NiAs-type ScTe, uniaxial strain ∥ [0001]: -1.2% / PBEsol / unit-cell parameter a 4.065 angstrom / c-axis length 6.856 angstrom / mass density 5.840 g/cm³ / ⟨dNN⟩ 2.906 angstrom / minimum distance from Te to its nearest neighbors 2.906 angstrom / maximum first-shell bond length around tellurium 2.906 angstrom [measured: unstrained ScTe (NiAs type, P63/mmc): a = 4.12, c = 6.748 Å; unstrained ScTe (hexagonal, P63/mmc): density 5.65 g/cm³ (298 K)]
Na (P63/mmc) / PBEsol / unit-cell parameter a 3.712 angstrom / c-axis length 6.095 angstrom / mass density 1.050 g/cm³ / ⟨dNN⟩ 3.712 angstrom [measured: a = 3.767, c = 6.154 Å (α, hP2, below 36 K), density 1.009 g/cm³ (hcp, 5 K, X-ray)]
YRbS2 (R-3m) / PBEsol / unit-cell parameter a 4.018 angstrom / c-axis length 22.66 angstrom / mass density 3.749 g/cm³ / ⟨dNN⟩ 2.877 angstrom [measured: a = 4.044 Å (X-ray diffraction)]
B2 RuV (Pm-3m) / PBEsol / unit-cell parameter a 2.971 angstrom / mass density 9.630 g/cm³ / ⟨dNN⟩ 2.573 angstrom [measured: a = 2.99 Å (diffraction)]
orthorhombic SiS2 (Ibam), -1.2% biaxial strain in the (100) plane / PBE+D3(BJ) / unit-cell parameter a 5.426 angstrom / lattice constant b 9.408 angstrom / c-axis length 5.456 angstrom / mass density 2.199 g/cm³ / ⟨dNN⟩ 2.137 angstrom / minimum distance from S to its nearest neighbors 2.137 angstrom [measured: SiS2 (Ibam): a = 5.564 Å (structure determination, on the paper's own axes); unstrained SiS2 (orthorhombic, Ibam): density 2.04 g/cm³]
Al2W3TiC2 (P3m1) / PBEsol / unit-cell parameter a 2.991 angstrom / c-axis length 13.53 angstrom / mass density 10.74 g/cm³ / ⟨dNN⟩ 2.265 angstrom
rhombohedral AlLaO3, under an applied pressure of 12 GPa / r2SCAN / unit-cell parameter a 5.267 angstrom / c-axis length 12.88 angstrom / mass density 6.886 g/cm³ / ⟨dNN⟩ 1.998 angstrom / minimum distance from Al to its nearest neighbors 1.864 angstrom / maximum first-shell bond length around aluminum 1.864 angstrom [measured: AlLaO3 (pseudocubic perovskite, R-3c) at ambient pressure: density 6.51 g/cm³ (single crystal, 298 K); AlLaO3 (pseudocubic, R-3c) at ambient pressure: a = 3.792 Å (298 K, pseudocubic cell)]
CrB-type CaSi (Cmcm), at 6 GPa / PBEsol / unit-cell parameter a 4.323 angstrom / lattice constant b 10.34 angstrom / c-axis length 3.771 angstrom / mass density 2.686 g/cm³ / ⟨dNN⟩ 2.670 angstrom / minimum distance from Ca to its nearest neighbors 2.960 angstrom [measured: CaSi (Cmcm): a = 4.59, b = 10.795, c = 3.91 Å (diffraction, on the paper's own axes); CaSi (orthorhombic, Cmcm) at ambient pressure: density 2.39 g/cm³ (298 K)]
B1 ScS / PBEsol / unit-cell parameter a 5.152 angstrom / mass density 3.740 g/cm³ / ⟨dNN⟩ 2.576 angstrom [measured: a = 5.199 Å (NaCl type, 298 K), density 3.66 g/cm³ (NaCl type, 298 K)]
B1 SrO, under an applied pressure of 9 GPa / PBEsol / unit-cell parameter a 4.999 angstrom / mass density 5.509 g/cm³ / ⟨dNN⟩ 2.500 angstrom / minimum distance from O to its nearest neighbors 2.500 angstrom / maximum first-shell bond length around oxygen 2.500 angstrom / relative volume variation -7.682 % [measured: SrO (cubic, Fm-3m) at ambient pressure: a = 5.16 Å, density 4.99 g/cm³ (single crystal, 300 K)]
CaC2-type LaC2 / PBEsol / unit-cell parameter a 3.891 angstrom / c-axis length 6.529 angstrom / mass density 5.473 g/cm³ / ⟨dNN⟩ 1.735 angstrom / minimum distance from C to its nearest neighbors 1.294 angstrom / maximum first-shell bond length around carbon 1.294 angstrom [measured: a = 3.94, c = 6.572 Å (body-centred tetragonal), density 5.35 g/cm³ (293 K)]
diamond-cubic Ge, under an applied pressure of 2 GPa / PBEsol / unit-cell parameter a 5.619 angstrom / mass density 5.439 g/cm³ / ⟨dNN⟩ 2.433 angstrom / minimum distance from Ge to its nearest neighbors 2.433 angstrom / maximum first-shell bond length around germanium 2.433 angstrom / relative volume variation -2.749 % [measured: Ge (diamond cubic, Fd-3m) at ambient pressure: a = 5.658 Å (high purity); Ge (diamond, Fd-3m) at ambient pressure: density 5.32 g/cm³ (298 K)]
Al3Pt2 (P-3m1), +1.5% (0001) biaxial strain / PBEsol / unit-cell parameter a 4.270 angstrom / c-axis length 5.131 angstrom / mass density 9.654 g/cm³ / ⟨dNN⟩ 2.512 angstrom / minimum distance from Al to its nearest neighbors 2.489 angstrom / maximum first-shell bond length around aluminum 3.057 angstrom [measured: unstrained Al3Pt2 (hexagonal, P-3m1): a = 4.209 Å; unstrained Al3Pt2 (phase not stated): density 9.862 g/cm³ (phase stable below 1794 K, X-ray)]
antifluorite Li2S / PBEsol / unit-cell parameter a 5.655 angstrom / mass density 1.687 g/cm³ / ⟨dNN⟩ 2.449 angstrom [measured: a = 5.71 Å (fluorite, X-ray diffraction), density 1.64 g/cm³]
InGaAl2N4 (I-4) / PBEsol / unit-cell parameter a 4.564 angstrom / c-axis length 9.055 angstrom / mass density 5.186 g/cm³ / ⟨dNN⟩ 1.934 angstrom
GaBAs2 (P-4m2) / r2SCAN / unit-cell parameter a 3.661 angstrom / c-axis length 5.362 angstrom / mass density 5.322 g/cm³ / ⟨dNN⟩ 2.217 angstrom / minimum distance from Ga to its nearest neighbors 2.388 angstrom / maximum first-shell bond length around gallium 2.388 angstrom